Calculated properties

The (110) surface of Zn2GeO4 [I-42d] (10.1 Å film) was studied in DFT-PBE, where its electron affinity equals 6.02 eV.

The neutral Te vacancy in Hf₂SSe₂Te [P3m1] (+1.2% biaxial epitaxial strain on (0001) (ordered-phase indexing), 24-atom simulation cell, elemental phases as reference) was studied in LAK (remark: doubtful: it includes the strain energy of another functional's geometry), where its formation energy equals 2.52 eV.

La₂TeI₂ [R-3m] was studied in vdW-DF-cx, where its volume equals 37.5 Å³ per atom.

Se substituting for I (next to 4 Hf) in Hf₂P₃I₃ [Pm] (8.33% Se substitution) was studied in optB86b-vdW, where its density of states within about 0.4 eV of the Fermi level equals 0.232 states/eV per atom.

Within DFT-PBE, a neutral Cd vacancy (site 1 of 4) in Cd4Hg2SSe5 [Cm] (36-atom cell, from the pure elements) is found to have a formation energy of 3.01 eV.

A (11-20)-oriented surface of GeSi₂C₂Sn [P3m1] (7.0 Å thick) was studied in DFT-r2SCAN, where its density of states within about 0.2 eV of the Fermi level equals 0.414 states/eV per atom.

Within PBE+D3(BJ), Mg₃Li₂As₂Se [P4/mmm] is found to have a density of states within about 0.4 eV of the Fermi level of 0.196 states/eV per atom.

Within DFT-r2SCAN, the (100) surface of SiO2 [Pna21] (12.7 Å film) is found to have an ionization potential of 7.19 eV. Experiment gives SiO2 (amorphous) an ionisation energy of 9.4 eV.

Within optB88-vdW, an ultrathin sheet of MoWSe₄ [Pmmn] (2-layer slab) is found to have an electron affinity of 4.05 eV.

Within DFT-r2SCAN, a (100)-oriented surface of MoVTi₂N₂ [Imm2] (8.0 Å thick) is found to have a work function of 3.54 eV.

A (101)-oriented surface of Al₃Cu₂ [I4/mmm] (8.2 Å thick) was studied in DFT-PBEsol, where its work function equals 4.41 eV.

Within DFT (LDA), a (100)-oriented surface of Co₂La₂O₃Se₂ [I4/mmm] (6.0 Å thick) (remark: not the ground state; doubtful) is found to have a work function of 3.58 eV.

Within DFT-HSE06, diamond cubic Si [Fd-3m] is found to have a calculated band gap of 1.16 eV. Experiment gives it a band gap of 1.11 eV (diamond, 298 K).

A (110)-oriented surface of RhMnP₄ [P2/m] (7.3 Å thick) was studied in PBE+rVV10L (remark: doubtful), where its work function equals 5.03 eV.

Within PET-OMat-S+D3(BJ) (machine-learned potential), BiSbSeTe₂ [R3m] (remark: without LO-TO splitting) is found to have a highest zone-center phonon frequency of 171 cm⁻¹.

Within DFT-HSE06, a (11-20)-oriented surface of Li₄SrCTe [R3m] (6.4 Å thick) (remark: doubtful: the cells may differ in a second way, such as a distortion that only some of them made, so their differences needn't come from the stated change) is found to have a calculated smallest direct gap of 0.533 eV.

Within MACE-MPA-0+D3(BJ) (machine-learned potential), Al substituting for Zn in ZnN₂O₆ [Pa-3] (1 in every 4 substituted) is found to have a substitution energy of -2.67 eV.

A (001)-oriented surface of hafnium titanate (HfTiO₄) [P2/c] (7.7 Å thick) was studied in DFT-PBE, where its calculated smallest direct gap equals 2.312 eV.

Within DFT-r2SCAN, SnGeSi₄ [P-1] is found to have a hole mass (harmonic mean over directions) of 0.172 m_e.

Within DFT-r2SCAN, a neutral Bi-on-Ga antisite in Bi₂AlGa [P3m1] (periodic cell with 36 atoms) is found to have a density of states within about 0.4 eV of the Fermi level of 0.101 states/eV per atom.

Within SCAN, chalcopyrite ZnGeAs2 [I-42d] (remark: doubtful: it includes the strain energy of another functional's geometry) is found to have a formation energy of -0.19 eV per atom. Experimentally, it has a formation enthalpy of -73.2 kJ/mol.

InScYN₃ [I4mm] was studied in DFT-PBEsol, where its elastic Debye temperature equals 588.1 K.

Within HSE06@PBE, an ultrathin sheet of BiSbTe₃ [C2/m] (2-layer slab) is found to have an electron affinity of 4.17 eV.

Within DFT-r2SCAN, Se substituting for P in BaIr2P2 [I4/mmm] (1 in 10) (remark: doubtful: it includes the strain energy of another functional's geometry) is found to have a substitution energy of 0.79 eV.

Within DFT-r2SCAN, Ru₃ThB₂ [P6/mmm] is found to have a lattice constant a of 5.516 Å and a lattice constant c of 3.074 Å. Experiment gives it a = 5.526 Å (hexagonal CeCo3B2 type).

Li₄C₂SO₅ [C2] was studied in DFT-PBE (remark: doubtful: it includes the strain energy of another functional's geometry), where its energy of mixing from Li2CO3 and Li2CS3 in the C2/c structure equals 32.17 meV/atom.

A (110)-oriented surface of rutile titania [P4₂/mnm] (6.5 Å thick) was studied in SevenNet-l3i5 (machine-learned potential), where its surface energy equals 0.28 J/m². In experiments on TiO2 (rutile, P42/mnm), the mean surface energy is 2.2 J/m² (calorimetry).

Within rSCAN, the (110) surface of zinc-blende GaP [F-43m] (3.9 Å film) is found to have a calculated smallest direct gap of 2.402 eV. Measurements on bulk GaP (F-43m) find a smallest direct gap of 2.78 eV (298 K, at zone centre).

A neutral Mg-on-Zn antisite (site 3 of 4) in MgZn2O3 [Cm] (36-atom cell) was studied in DFT (LDA), where its calculated widest gap near the Fermi level equals 1.449 eV and its calculated gap between filled and empty levels equals 1.449 eV. Experiment gives MgZn2O3 (alloy, P63mc) a band gap of 3.99 eV (film, optical transmission).

A neutral S-on-Te antisite in WMoS3Te [P3m1] (24-atom cell, from the pure elements) was studied in r2SCAN+D3(BJ), where its formation energy equals -1.62 eV.

Within DFT-PBEsol, B substituting for C in Sn₂CGe [Pmn2₁] (1 in every 8 substituted) is found to have a density of states within about 0.4 eV of the Fermi level of 0.087 states/eV per atom.

A sheet of BN [Fmm2] (1 layer) was studied in optB88-vdW, where its cleavage energy equals 0.42 J/m².